Computed values

According to GGA-PBE, As substituting for S in a sheet of SnS2 (1 in 24) has a net spin moment of the cell of 1 μB and a largest spin moment on one atom of 0.169 μB.
According to GGA-PBE, hafnium monosilicide (HfSi) (C2/c) has a volume of 17 Å³ per atom. In the lab, HfSi (Pnma) shows a volume of 16.97 Å³/atom (diffraction).
According to HSE, In2Al2P3As (Pmm2) has a calculated band gap of 2.1 eV.
According to GGA-PBEsol, Sr2ZrTiO6 (Fm-3m) has a volume of 13 Å³ per atom.